Q: What does HSE06+D3(BJ) give for a freestanding sheet of TaZrHfS6 in P312 (2 ML)?
A: The theoretical E_gap is 0.00 eV.

Task: estimate the HSEsol result for Sn3Ge2C3 in R3m.
Answer: theoretical E_gap 0.00 eV

Q: What does hybrid DFT (HSE06) give for Mo6SbAs in Pm-3?
A: The theoretical E_gap is 0.00 eV.

Task: estimate the hybrid DFT (HSE06) result for the (110) surface plane of TiZr2Mg in P4/mmm (film thickness 8.5 Å).
Answer: theoretical E_gap 0.00 eV

Q: What does hybrid DFT (HSE06) give for Ba2AuCu in R3m?
A: The theoretical E_gap is 0.00 eV.

Task: estimate the HISS result for the (110) surface plane of Ag3BaSb2 in C2/m (film thickness 8.8 Å).
Answer: theoretical E_gap 0.00 eV

Task: estimate the r2SCANh result for Zr2Pt2AlBi in I-42d.
Answer: theoretical E_gap 1.48 eV

Q: What does DFT (r2SCAN) give for Sc5SiSeS3 in Cm?
A: The theoretical E_gap is 0.00 eV.

In experiments on WB2 (P63/mmc), the band gap is 0 eV (metallic, no gap).
Task: estimate the HISS+SOC result for tungsten diboride in R-3m.
Answer: theoretical E_gap 0.00 eV

Task: estimate the mBEEF result for RhLaNP in P4/nmm.
Answer: theoretical E_gap 0.00 eV

Experimentally, bulk LiInS2 (Pna21) has a band gap of 3.56 eV (298 K).
Task: estimate the HISS result for the (100) surface plane of orthorhombic lithium indium disulfide (film thickness 6.9 Å).
Answer: theoretical E_gap 3.36 eV

Experimentally, Zn0.40Cd0.60Te (alloy, F-43m) has a band gap of 1.84 eV (film, 4.5 K, exciton photoluminescence plus binding energy).
Task: estimate the DFT (r2SCAN) result for the (010) surface of Cd3Zn2Te5 in Cm (4.5 Å film).
Answer: theoretical E_gap 2.53 eV

When bulk ScSr2O3F (K2MgF4-type layered perovskite, I4/mmm) is measured, the band gap is 5.38 eV (powder, diffuse reflectance spectroscopy).
Task: estimate the hybrid DFT (HSE06) result for the (100) surface plane of ScSr2O3F in P4/nmm (film thickness 4.0 Å).
Answer: theoretical E_gap 4.42 eV

Q: What does DFT (r2SCAN) give for Zr5SeS3 in Cm?
A: The theoretical E_gap is 0.00 eV.

Task: estimate the DFT (r2SCAN) result for RhNaSe2 in R-3m.
Answer: theoretical E_gap 0.88 eV

Task: estimate the DFT-LDA result for CuPt2W in P4/mmm.
Answer: theoretical E_gap 0.00 eV

Task: estimate the hybrid DFT (HSE06) result for Li2NbVSe4 in P-6m2.
Answer: theoretical E_gap 0.55 eV

Task: estimate the r2SCAN+rVV10 result for In6N5As in P31m.
Answer: theoretical E_gap 0.00 eV

Experiment gives bulk AlFe2B2 (Cmmm) a band gap of 0 eV (metallic, no gap).
Task: estimate the HISS result for the (100) surface plane of AlFe2B2 in P4/mbm (film thickness 8.3 Å).
Answer: theoretical E_gap 0.00 eV

Q: What does hybrid DFT (HSE06) give for SnCs2Cl2At2 in I4/mmm?
A: The theoretical E_gap is 2.12 eV.

Task: estimate the hybrid DFT (HSE06) result for HgBa2AsP in Cmc2_1.
Answer: theoretical E_gap 0.72 eV

Task: estimate the OFR2 result for Sn2La4O in I4/mmm.
Answer: theoretical E_gap 0.00 eV

Q: What does DFT-LDA give for Ti6Si2CF6 in P-31m?
A: The theoretical E_gap is 0.32 eV.

Q: What does HLE17 give for K2Mg2AsBi in P4mm?
A: The theoretical E_gap is 1.25 eV.